DFT results

1. TaW3Mo3N7 [Cm]: DFT (r2SCAN) unit cell dimension a 7.575 Å, cell parameter along the b axis 2.871 Å, c lattice constant 13.17 Å
2. Ni3V2O8 [Cmce], Bi substituting for Ni (site 1 of 2), 1 in 6: DFT (r2SCAN) unit cell dimension a 6.117 Å, cell parameter along the b axis 11.41 Å, c lattice constant 8.411 Å, mean distance between the dopant and its 6 nearest neighbours 2.278 Å, atomic volume change ΔΩ/Ω0 7.152 %
3. ZnPbF6 [R-3]: DFT-PBEsol unit cell dimension a 5.275 Å, c lattice constant 14.24 Å, crystal density 5.611 g/cm3, mean nearest-neighbor separation 2.024 Å, minimum distance between any two atoms 2.014 Å; vs experimental value: a = 5.21, c = 14.15 Å (LiSbF6 type, 298 K)
4. Co3PdNi4 [Pm], Fe substituting for Co (next to 6 Co, 5 Ni and 1 Pd), 1 in 12: DFT-PBEsol unit cell dimension a 4.314 Å, cell parameter along the b axis 2.515 Å, c lattice constant 8.145 Å, mean distance between the dopant and its 12 nearest neighbours 2.508 Å, atomic volume change ΔΩ/Ω0 0.220 %
5. PdNi4 [I4/mmm]: DFT-PBEsol unit cell dimension a 2.556 Å, c lattice constant 17.31 Å, crystal density 10.02 g/cm3, mean nearest-neighbor separation 2.457 Å, minimum distance between any two atoms 2.433 Å
6. Cr2FeGaN [P4/mmm]: DFT (r2SCAN) (remark: doubtful: the cell may not be fully relaxed) unit cell dimension a 3.890 Å, c lattice constant 3.907 Å
7. LaScHfPt2 [I-4m2]: DFT (r2SCAN) unit cell dimension a 4.571 Å, c lattice constant 10.95 Å
8. MnIr3Al2 [P4/mmm]: DFT-PBEsol unit cell dimension a 2.956 Å, c lattice constant 9.206 Å
9. zircon-type LuVO4, Er incorporated on the Lu sublattice (Er_Lu), 1/6 substitution: DFT-PBEsol unit cell dimension a 7.019 Å, c lattice constant 6.180 Å, mean distance between the dopant and its 8 nearest neighbours 2.332 Å, atomic volume change ΔΩ/Ω0 0.421 %
10. NdPt2 [Fd-3m], Gd incorporated on the Nd sublattice (Gd_Nd), 1/8 substitution: DFT-PBEsol unit cell dimension a 7.655 Å, mean distance between the dopant and its 16 nearest neighbours 3.206 Å, atomic volume change ΔΩ/Ω0 -0.260 %
11. RbAuSeS2 [C2/c]: DFT (r2SCAN) unit cell dimension a 6.484 Å, cell parameter along the b axis 12.68 Å, c lattice constant 7.362 Å, crystal density 4.835 g/cm3, mean nearest-neighbor separation 2.473 Å, β (conventional cell) 105.1 deg
12. Al8Si [I4/mmm], Tl substituting for Al (next to 10 Al and 2 Si), 1 in 64: DFT (r2SCAN) unit cell dimension a 8.471 Å, c lattice constant 3.976 Å, mean distance between the dopant and its 12 nearest neighbours 2.942 Å, atomic volume change ΔΩ/Ω0 1.286 %
13. alpha-Zn3BPO7: DFT (r2SCAN) unit cell dimension a 9.745 Å, cell parameter along the b axis 12.74 Å, c lattice constant 4.896 Å, crystal density 4.410 g/cm3, mean nearest-neighbor separation 1.601 Å, β (conventional cell) 119.9 deg; vs experimental value: a = 9.725, b = 12.72, c = 4.874 Å (single crystal, single-crystal X-ray diffraction, on the paper's own axes), density 4.442 g/cm³ (monoclinic, calculated from X-ray cell)
14. chalcopyrite CdGeP2 [I-42d], Ca substituting for Cd, 1 in 8: DFT (r2SCAN) unit cell dimension a 5.833 Å, c lattice constant 10.75 Å, mean distance between the dopant and its 4 nearest neighbours 2.710 Å, atomic volume change ΔΩ/Ω0 1.728 %
15. ordered Sn0.5Si3.5C [Cm]: DFT (r2SCAN) unit cell dimension a 11.99 Å, cell parameter along the b axis 3.625 Å, c lattice constant 8.907 Å
16. Ag3Cu [P4/nmm], Au incorporated on the Ag sublattice (Au_Ag) (site 3 of 3), 1/24 substitution: DFT (r2SCAN) unit cell dimension a 2.897 Å, c lattice constant 15.11 Å, mean distance between the dopant and its 13 nearest neighbours 2.846 Å, atomic volume change ΔΩ/Ω0 0.087 %
17. MgRhSb [F-43m], Sn incorporated on the Mg sublattice (Sn_Mg), 1/8 substitution: DFT (r2SCAN) unit cell dimension a 6.225 Å, mean distance between the dopant and its 4 nearest neighbours 2.624 Å, atomic volume change ΔΩ/Ω0 1.124 %
18. SrCo2GeP [I4mm]: DFT (r2SCAN) unit cell dimension a 3.773 Å, c lattice constant 12.03 Å, crystal density 5.993 g/cm3, mean nearest-neighbor separation 2.404 Å, minimum distance between any two atoms 2.172 Å
19. Mg5In [Cmmm]: DFT (r2SCAN) unit cell dimension a 4.477 Å, cell parameter along the b axis 13.42 Å, c lattice constant 4.474 Å
20. V3C2Si [P63/mmc], As incorporated on the Si sublattice (As_Si), 1/8 substitution: DFT (r2SCAN) unit cell dimension a 2.940 Å, c lattice constant 16.84 Å, mean distance between the dopant and its 6 nearest neighbours 2.562 Å, atomic volume change ΔΩ/Ω0 0.557 %
21. Mo3Al8 [C2/m], Au incorporated on the Al sublattice (Au_Al) (site 4 of 4), 1/24 substitution: DFT (r2SCAN) unit cell dimension a 9.174 Å, cell parameter along the b axis 3.673 Å, c lattice constant 10.02 Å, mean distance between the dopant and its 12 nearest neighbours 2.798 Å, atomic volume change ΔΩ/Ω0 0.769 %
22. Ba3Mg4Zn4 [I-42m], K incorporated on the Ba sublattice (K_Ba), 1/9 substitution: DFT (r2SCAN) unit cell dimension a 8.650 Å, c lattice constant 8.618 Å, mean distance between the dopant and its 8 nearest neighbours 3.574 Å, atomic volume change ΔΩ/Ω0 0.299 %
23. ZnAl2GeN4 [I-42m]: DFT (r2SCAN) unit cell dimension a 4.462 Å, c lattice constant 8.725 Å
24. SrY2Al9 [R-3m]: DFT (r2SCAN) unit cell dimension a 5.651 Å, c lattice constant 26.34 Å
25. stannite Cu2ZnSnSe4, Sb incorporated on the Sn sublattice (Sb_Sn), 1/4 substitution: DFT (r2SCAN) unit cell dimension a 5.709 Å, c lattice constant 11.42 Å, mean distance between the dopant and its 4 nearest neighbours 2.682 Å, atomic volume change ΔΩ/Ω0 0.664 %
26. Au2CuSn [R3m]: DFT (r2SCAN) unit cell dimension a 4.367 Å, c lattice constant 13.75 Å
27. WPd3 [I4/mmm], Li substituting for Pd (site 2 of 2), 3.7% Li: DFT (r2SCAN) unit cell dimension a 3.839 Å, c lattice constant 8.023 Å, mean distance between the dopant and its 12 nearest neighbours 2.731 Å, atomic volume change ΔΩ/Ω0 -0.348 %
28. Mg6GaSn [P4/mmm], As incorporated on the Sn sublattice (As_Sn), 1/8 substitution: DFT (r2SCAN) unit cell dimension a 4.371 Å, c lattice constant 8.782 Å, mean distance between the dopant and its 12 nearest neighbours 3.113 Å, atomic volume change ΔΩ/Ω0 -0.740 %
29. YHf3N4 [P63/mmc]: DFT (r2SCAN) unit cell dimension a 3.235 Å, c lattice constant 21.44 Å
30. PdAs2O6 [P-31m]: DFT (r2SCAN) unit cell dimension a 4.854 Å, c lattice constant 4.652 Å, crystal density 6.161 g/cm3, mean nearest-neighbor separation 1.883 Å, minimum distance between any two atoms 1.841 Å; vs experimental value: a = 4.817 Å (5 K, neutron powder diffraction)
31. ordered Cd0.75Hg0.25Te [Amm2], Se incorporated on the Te sublattice (Se_Te) (next to 4 Cd), 1/16 substitution: DFT (r2SCAN) unit cell dimension a 4.640 Å, cell parameter along the b axis 9.246 Å, c lattice constant 13.01 Å, mean distance between the dopant and its 4 nearest neighbours 2.691 Å, atomic volume change ΔΩ/Ω0 -1.231 %
32. beta-Ge3N4 [P63/m], Ni substituting for Ge, 4.17% Ni: DFT (r2SCAN) unit cell dimension a 8.052 Å, c lattice constant 3.082 Å, mean distance between the dopant and its 4 nearest neighbours 1.863 Å, atomic volume change ΔΩ/Ω0 0.333 %